DFT results

Calculations on Fe5B2Si in #140 (on the lattice of Mo5B2Si) with PBEsol yield a net magnetic moment of 1.4 μB per atom. Experiment gives unstrained Fe5B2Si (tetragonal Cr5B3-type, I4/mcm) a saturation moment per atom of 1.169 μB (powder, 10 K, M(H) magnetisation).
Calculations on CuNiRh in #107 with rSCAN yield a net magnetic moment of 0.5 μB per atom.
Calculations on MgCd2ZnSe4 in I-4 with WC yield a hole mass (harmonic mean over directions) of 0.259 m_e.
With PBEsol, we obtain for Cu2SiO4 in #141 (+1.5% uniaxial strain along [001]) a lattice constant a of 5.385 Å, a lattice constant c of 10.30 Å, a density of 4.874 g/cm³, a mean distance to the nearest neighbour of 1.726 Å, a shortest distance from O to its first shell of neighbours of 1.647 Å and a longest distance from O to its first shell of neighbours of 1.647 Å.